Simulation summary

Within GLLB-SC, HfTiO$_4$ [Pc] (under uniaxial strain of +1.2% in the [010] direction) is found to have a theoretical E$_g$ (direct) of 5.098 eV.
Within PET-MAD-S 1.6 (machine-learned potential), Nb$_4$CP$_3$ [Pmmm] (under 10 GPa) is found to have an atomic volume of 14 Å³/atom.
Al$_2$NP [R3m] (+2.4% biaxial strain in (0001), no Poisson relaxation) was studied in DFT-PBEsol (remark: doubtful), where its strain energy E$_s$ equals 12.02 meV/atom.
Within PET-OMat-S (machine-learned potential), TaRuNiAl [P4mm] is found to have an arithmetic mean of the Voigt and Reuss shear moduli of 59.20 GPa, a Hill Young's modulus E$_H$ of 161.1 GPa, a c$_{11}$ of 253.7 GPa, a c$_{12}$ of 137.3 GPa, a c$_{13}$ of 179.1 GPa and a c$_{33}$ of 233.4 GPa.
VTiO$_4$ [Cmmm] was studied in DFT-PBEsol, where its atomic volume equals 10 Å³/atom.
Co$_2$Ge [P6$_3$/mmc] (under 16 GPa) was studied in DFT-PBEsol, where its atomic volume equals 10 Å³/atom.
Within DFT-r2SCAN, Cd$_2$ZnTe$_3$ [Imm2] (under biaxial strain of -3% in the (010) plane) is found to have an atomic volume of 32 Å³/atom.
low clinoenstatite MgSiO$_3$ ([010]–[001] shear strain: +1.12%) was studied in rigid-ion Morse (force field), where its strain energy E$_s$ equals 0.289 meV/atom and its τ equals 0.768 GPa.
WMoO$_6$ [P4/mmm] (P4/mmm atomic arrangement with 67% mixed pairs) was studied in PET-MAD-S 1.6 (machine-learned potential), where its total energy with respect to the Fm$\bar{3}$m-ordered phase equals -2.238 meV/atom.
Hf$_2$GeSiO$_8$ [I$\bar{4}$] (under biaxial strain of -1% in the (100) plane) was studied in DFT-PBE (remark: doubtful), where its directionally averaged hole effective mass (harmonic mean) equals 1.408 m0.
Within PET-OMat-S (machine-learned potential), Sn$_2$GeSi$_5$ [R3m] is found to have a lowest zone-centre optic mode frequency (negative when imaginary) of 33.27 cm^-1.
AlGa5N6 [P-6m2] was studied in r2SCAN+D3(BJ) (remark: doubtful: it includes the strain energy of another functional's geometry), where its E$_f$ equals -0.3 eV per atom.
Within DFT-PBE, FeSbTe4 [P2/m] is found to have a N(E) within ~0.2 eV of E$_F$ of 0.564 states/eV per atom.
Within DFT-PBE, KBBF (KBe$_2$BO$_3$F$_2$) [R32] is found to have a lowest zone-centre optic mode frequency (negative when imaginary) of 79.74 cm^-1, a relative permittivity ε$_r$ (electronic contribution, averaged over directions) of 2.159, a directionally averaged long-wavelength refractive index of 1.470 and an optical anisotropy Δn (n$_e$ − n$_o$) of -0.091. As measured, it has a refractive index of 1.41 (at 400 nm, along c) and a size of the birefringence of 0.08 (single crystal, at 200 nm).
β1-Ni$_3$Si was studied in DFT-PBEsol, where its avg. Fermi velocity v$_F$ equals 1.681 10⁵ m/s, its arithmetic mean of the Voigt and Reuss shear moduli equals 119.0 GPa, its Hill Young's modulus E$_H$ equals 308.0 GPa, its c$_{11}$ equals 363.2 GPa, its c$_{12}$ equals 191.8 GPa and its c$_{44}$ equals 148.3 GPa. When Ni3Si (Pm-3m) is measured, the Young's modulus is 139.3 GPa.
Within PBE+D3(BJ)-ATM, BaHf$_2$O$_6$Sr [P4/mmm] (+2% strain along the [010] axis, no transverse cell relaxation) is found to have a directionally averaged hole effective mass (harmonic mean) of 1.330 m0, a strain energy E$_s$ of 5.055 meV/atom and a uniaxial stress σ (positive in tension) of 5.532 GPa.
Within DFT-PBEsol, HfFe$_2$ [Fd$\bar{3}$m] is found to have an atomic volume of 14 Å³/atom.
Within DFT-PBE, TiNbO4 [I-4m2] is found to have a N(E) within ~0.2 eV of E$_F$ of 0.582 states/eV per atom, a spin polarization near the Fermi level of 72.10 % and a largest atomic spin magnetic moment of 0.356 μ_B.
Within PET-OMat-S (machine-learned potential), rock-salt HfN [Fm$\bar{3}$m] (under biaxial strain of -1.6% in the (001) plane) is found to have an atomic volume of 11 Å³/atom. In the lab, unstrained HfN (Fm-3m) shows a volume of 11.53 Å³/atom (diffraction).
VPO5 [C2/c] was studied in HSE03, where its theoretical electronic band gap equals 2.1 eV.
hcp Co was studied in EAM (force field), where its arithmetic mean of the Voigt and Reuss shear moduli equals 66.66 GPa, its Hill Young's modulus E$_H$ equals 178.9 GPa, its c$_{11}$ equals 264.8 GPa, its c$_{12}$ equals 158.8 GPa, its c$_{13}$ equals 124.0 GPa and its c$_{33}$ equals 362.2 GPa. Experiment gives Co (P63/mmc) a shear modulus of 76.4 GPa (hcp), a Young's modulus of 207 GPa (298 K), a C11 of 295 GPa (hexagonal, single crystal, 298 K), a C12 of 165.1 GPa (hexagonal, single crystal, 298 K), a C13 of 103 GPa (single crystal, 298 K) and a C33 of 357.4 GPa (α (hcp), single crystal, 298 K, adiabatic).
In [Im$\bar{3}$m] was studied in DFT-r2SCAN, where its N(E) within ~0.2 eV of E$_F$ equals 0.452 states/eV per atom and its avg. Fermi velocity v$_F$ equals 15.65 10⁵ m/s.
TiTaC$_2$ [P4/mmm] (under uniaxial strain of +1% in the [100] direction) was studied in DFT-PBEsol (remark: without LO-TO splitting), where its ω$_{max}$(Γ) equals 642 cm^-1.
Mn$_2$SeTe [P$\bar{6}$m2] (under uniaxial strain of -1.2% in the [0001] direction) was studied in DFT-PBEsol (remark: doubtful), where its N(E) within ~0.2 eV of E$_F$ equals 0.265 states/eV per atom.